When barium tantalum oxide (Ba3Ta4O12) (#123) is calculated with r2SCAN, the E_f is -3.19 eV atom⁻¹.
We ran HSE06 on ReO3-type uranyl oxide and found that its theoretical smallest direct band-gap energy Eg,dir is 3.59 eV. In experiments on UO3 (P21), the band gap is 2.17 eV (experimental value quoted from Idriss).
When La5Co12Al54 intermetallic (#191) is calculated with r2SCAN, the E_f is -0.39 eV atom⁻¹.
We ran PBEsol on O2STh2 (#164) and found that its volume is 17.7 Å³ per atom.
When CdI2-type cobalt(IV) oxide is calculated with r2SCAN+U+rVV10, the E_f is -0.81 eV atom⁻¹.
When the (001) facet of strontium calcium tin telluride (SrCa2SnTe4) (#139) is calculated with r2SCAN, the specific surface energy is 0.30 J m-2.
When the (130) surface of BaSc2Te4 (Cmcm) is calculated with the study of adsorption in HSE06+D4 (starting from r2SCAN's structures), the E_ads of CO (HSE06+D4) is -0.76 eV.
We ran r2SCAN on GdS3Si (#148) and found that its crystallographic density Dx is 3.70 g/cm3, its ΔE vs. competing phases is 97 meV atom⁻¹ and its E_coh is 4.95 eV atom⁻¹.
When scandium sesquiselenide (#166) is calculated with r2SCAN+D4, the magnetic moment per atom is 0.00 μ_B/atom.
When CsPd9Sb4 (I4/mcm) (no spin) is calculated with r2SCAN, the modulus of rigidity is 21.9 GPa and the E is 61.9 GPa.
We ran r2SCAN on Co18Fe6GeK3P14 (#35) and found that its volume is 13.8 Å³ per atom.
We ran r2SCAN on As4CoGe2 (#164) and found that its E_f is -0.03 eV atom⁻¹.
We ran r2SCAN on TiPt2Cd intermetallic (#123) (remark: the magnetic order is undecided) and found that its ferromagnetic stabilization energy relative to the lowest competing magnetic order is -2 meV per magnetic atom.
We ran r2SCAN on A15 GeMo3(310) surface and found that its specific surface energy is 2.66 J m-2.
We ran DD-RSH-CAM with spin-orbit coupling on Ca2LiMg11N12Sr3Y (#8) and found that its theoretical band gap is 3.49 eV.
We ran PBEsol on the (31-2) facet of titanium gallium aluminum germanide (Ti2GaAl4Ge) (#12) and found that its workfunction is 4.25 eV.